DFT results

With DFT-PBE, we obtain for tetragonal NaTaO3 (P4/mbm) a ΔE<sub>f</sub> of -2.63 eV atom⁻¹. In the lab, NaTaO3 (orthorhombic perovskite, Pnma) shows a formation enthalpy of -1378 kJ/mol, or -2.856 eV/atom (powder, 298 K, oxide melt solution calorimetry with thermochemical cycle).
With DFT (r2SCAN), we obtain for a neutral native O interstitial in tetragonal SrAu<sub>2</sub>O<sub>4</sub> (I4<sub>1</sub>/a, #88) (28-atom simulation cell, with respect to the elemental phases) (remark: doubtful: it includes the strain energy of another functional's geometry) an energy of formation of 1.73 eV.
With DFT (LDA), we obtain for rock-salt columbium carbide(001) surface (Fm-3m, #225) (13.4 Å slab) a vacuum work function of 4.07 eV. In experiments on NbC (Fm-3m), the work function is 3.8 eV.
Calculations on Ni3Sn-type Mg<sub>0.75</sub>Cd<sub>0.25</sub>(0001) surface (7.6 Å slab) with DFT-PBE yield a vacuum work function of 3.88 eV.
With DFT-PBE, we obtain for the (101) surface of L10 NiFe (P4/mmm) (8.2 Å film) a vacuum work function of 4.87 eV.
Calculations on a neutral vacant Zn site (site 2 of 4) in orthorhombic ordered Mg<sub>0.125</sub>Zn<sub>0.875</sub>O (Amm2, #38) (32-atom host supercell) with HSEsol yield a calculated largest E<sub>g</sub> near the Fermi energy of 1.332 eV, a calculated HOMO-LUMO energy gap ΔE<sub>HL</sub> of 0.221 eV, a net magnetic moment of the simulation cell (spin only) of 2 μ_B and a largest local magnetic moment (spin contribution) of 0.430 μ_B.
With DFT-PBE, we obtain for trigonal TaSiC<sub>2</sub> (P3m1, #156) an average DOS within approximately ±0.4 eV of the Fermi level of 0.330 states/eV per atom.
Calculations on trigonal GaAl<sub>2</sub>PAs<sub>2</sub>(11-20) surface (P3m1, #156) (5.9 Å slab) with PBE+D3(BJ) yield an ionization potential (IP) of 5.33 eV.
Calculations on orthorhombic KAuS (Cmcm, #63) with DFT (r2SCAN) yield a lattice constant a of 6.318 Å, a cell length b of 7.849 Å, a unit-cell parameter c of 6.673 Å, a crystal density of 5.381 g/cm3, a ⟨d<sub>NN</sub>⟩ of 2.618 Å and a shortest interatomic contact of 2.319 Å. Experiment gives it a = 6.304, b = 7.85, c = 6.52 Å (diffraction, on the paper's own axes).
Calculations on rutile tin(IV) oxide (P4<sub>2</sub>/mnm, #136) with rSCAN yield a calculated VBM–CBM gap of 1.55 eV. In the lab, SnO2 (P42/mnm) shows a band gap of 3.5 eV (rutile).
Calculations on cubic hafnium(IV) silicate (F-43m, #216) with DFT-PBEsol yield a lattice constant a of 8.195 Å.
With PET-OMat-S (machine-learned potential), we obtain for orthorhombic TiCoNi<sub>2</sub>Si<sub>2</sub> (Pmc2<sub>1</sub>, #26) a B<sub>0</sub> of 171 GPa.
Calculations on monoclinic ordered Zr<sub>0.5</sub>Ti<sub>0.5</sub>O<sub>2</sub> (C2/m, #12) with DFT-PBEsol yield a volume of 13.2 Å3/atom.
Calculations on Zn3TeO2 (Cmc21) with DFT-PBE yield a crystal density of 5.955 g/cm3, a ⟨d<sub>NN</sub>⟩ of 2.140 Å, a lattice constant a of 10.98 Å, a cell length b of 6.202 Å, a unit-cell parameter c of 5.827 Å and an average distance from Te to its 4 nearest neighbors of 2.682 Å.
Calculations on trigonal GaAlSbBi (P3m1, #156) (+0.75% biaxial strain in the (0001) plane, indexed on the ordered cell) with DFT-PBE yield a lattice constant a of 4.494 Å and a unit-cell parameter c of 7.334 Å.
With DFT (LDA), we obtain for α-plumbous fluoride(010) surface (5.8 Å slab) an E<sub>vac</sub> − E<sub>CBM</sub> of 2.06 eV.
With DFT (r2SCAN), we obtain for a (111) film of NiAs2 (about 10 Å thick, with Bi for the outermost As) an average DOS within approximately ±0.2 eV of the Fermi level of 0.625 states/eV per atom.
With DFT-PBE, we obtain for monoclinic TaAsP(100) surface (C2/m, #12) (4.0 Å slab) a vacuum work function of 5.14 eV.
Calculations on rhombohedral CdHgSSe(11-20) surface (R3m, #160) (8.5 Å slab) with DFT-PBEsol yield a ⟨d<sub>NN</sub>⟩ of 2.511 Å, a film thickness (nucleus to nucleus) of 6.939 Å and a shortest interatomic contact of 2.476 Å.
With HSE06@PBE, we obtain for a neutral Al-on-Ga antisite (next to 2 N and 2 P) in monoclinic Ga<sub>3</sub>Al<sub>3</sub>NP<sub>5</sub> (Cm, #8) (36-atom host supercell) a calculated largest E<sub>g</sub> near the Fermi energy of 0.848 eV and a calculated HOMO-LUMO energy gap ΔE<sub>HL</sub> of 0.848 eV.
Calculations on tetragonal cobalt distannide(101) surface (I4/mcm, #140) (4.1 Å slab) with DFT (r2SCAN) yield an average DOS within approximately ±0.2 eV of the Fermi level of 0.919 states/eV per atom.
Calculations on a (100)-oriented film of ordered Ba<sub>0.8</sub>Sr<sub>0.2</sub> (approximately 11 Å thick, {210} in cubic notation, with calcium replacing the outermost barium) with MS2 yield a vacuum work function of 2.56 eV.
Calculations on Fe incorporated on the Si sublattice in monoclinic YScSi<sub>2</sub>O<sub>7</sub> (C2, #5) (1-in-6 replacement) with DFT (LDA) (remark: doubtful: it includes the strain energy of another functional's geometry) yield a ΔE<sub>sub</sub> of 6.34 eV.
Calculations on a neutral Ag-on-Cu antisite in tetragonal Mo<sub>2</sub>Ag<sub>2</sub>Cu (I4mm, #107) (25-atom host supercell) with DFT-PBE yield an average DOS within approximately ±0.4 eV of the Fermi level of 0.750 states/eV per atom.